Simulation summary

When gamma-indium(II) selenide is calculated with r²SCAN+rVV10, the cell length a is 4.019 Å and the unit-cell edge length c is 25.252 Å. Experiment gives it a = 4, c = 24.946 Å (γ-3R, single crystal).
When alpha-V2O5 (Pmmn) is calculated with PBE0, the cell length a is 3.547 Å, the b is 11.306 Å and the unit-cell edge length c is 4.812 Å. In the lab, V2O5 (Pmmn) shows a = 11.51, c = 4.37 Å (single crystal, on the paper's own axes).
We ran BEEF-vdW on anti-ReO3 tricopper nitride and found that its cell length a is 3.862 Å. In experiments on it, a = 3.814 Å (ReO3 type).
When Se5Th2 (No. 60) is calculated with DFT-r2SCAN, the cell length a is 8.025 Å, the b is 10.729 Å and the unit-cell edge length c is 8.034 Å. Measurements on Se5Th2 (Pbcn) find a = 7.922, b = 10.716, c = 7.938 Å (diffraction, on the paper's own axes).
When anduoite (ruthenium diarsenide) is calculated with optB88-vdW, the cell length a is 5.482 Å, the b is 6.253 Å and the unit-cell edge length c is 3.024 Å. In experiments on it, a = 5.41, b = 6.17 Å (on the paper's own axes).
When Mn3Sn (No. 194) is calculated with vdW-DF2, the cell length a is 5.646 Å and the unit-cell edge length c is 4.493 Å. Experimentally, it has a = 5.674, c = 4.537 Å (Ni3Sn (D0_19) type, Sn-saturated at 475-635 C, X-ray diffraction).
When chalcopyrite copper indium disulfide (No. 122) is calculated with DFT-PBEsol, the cell length a is 5.485 Å and the unit-cell edge length c is 11.042 Å. Experimentally, it has a = 5.51, c = 11.05 Å (roquesite).
When cubic ZrO2 (Fm-3m) is calculated with DFT-PBEsol, the cell length a is 5.064 Å. As measured, it has a = 5.101 Å (cubic, 298 K, in oxidized Zr(Cr0.4Fe0.6)2 powder, XRD Rietveld).
When orthorhombic silicon(IV) selenide is calculated with DFT (LDA), the cell length a is 6.079 Å, the b is 8.821 Å and the unit-cell edge length c is 5.807 Å. As measured, it has a = 5.76, b = 6.03, c = 9.76 Å (diffraction, on the paper's own axes).
We ran rev-vdW-DF2 on Lu5Sn3 (P63/mcm) and found that its cell length a is 8.702 Å and its unit-cell edge length c is 6.329 Å.
When pyrite-type SiP2 (Pa-3) is calculated with DFT (LDA), the cell length a is 5.664 Å. Experimentally, it has a = 5.707 Å (298 K, diffraction).
When chalcopyrite copper indium ditelluride is calculated with SCAN, the cell length a is 6.209 Å and the unit-cell edge length c is 12.382 Å. In experiments on it, a = 6.179, c = 12.36 Å.
When tetragonal thallium monosulfide (No. 140) is calculated with r²SCAN+rVV10, the cell length a is 7.761 Å and the unit-cell edge length c is 6.855 Å. Measurements on it find a = 7.81 Å (B37).
When BrCsI2Pb (No. 62) is calculated with DFT-HSE06, the cell length a is 8.998 Å, the b is 11.699 Å and the unit-cell edge length c is 8.784 Å.
We ran vdW-DF2 on Ba3ClO10P3 (No. 29) and found that its cell length a is 14.560 Å, its b is 5.725 Å and its unit-cell edge length c is 14.461 Å. As measured, it has a = 14.277, b = 5.597, c = 14.159 Å (293 K, diffraction, on the paper's own axes).
When K2CuNbS4 (Fddd) is calculated with r²SCAN+D4, the cell length a is 5.531 Å, the b is 13.062 Å and the unit-cell edge length c is 22.984 Å. Experimentally, it has a = 5.585, b = 13.132, c = 23.126 Å (diffraction, on the paper's own axes).